| Formula | Space group | Method | Volume [Å³/atom] | measured |
|---|---|---|---|---|
| Ti2CH | R-3m | DFT (PBE) | 10.0 | - |
| Bi2PoTe2 | R-3m | rev-vdW-DF2 | 35.6 | - |
| Sc2TcAg | P4/mmm | DFT (r2SCAN) | 18.4 | - |
| Y4SbTe3 | Pm-3m | DFT (r2SCAN) | 29.4 | - |
| Ge3SiS2F6 | P31m | DFT (r2SCAN) | 16.6 | - |
| TlHBr2 | I4/mcm | r2SCAN+rVV10 | 26.8 | - |
| BiSn2NiBa | I4mm | DFT (r2SCAN) | 26.9 | - |
| cubic MoO3 | - | DFT (r2SCAN) | 13.6 | MoO3 (Pnma): volume 12.68 Å³/atom (diffraction) |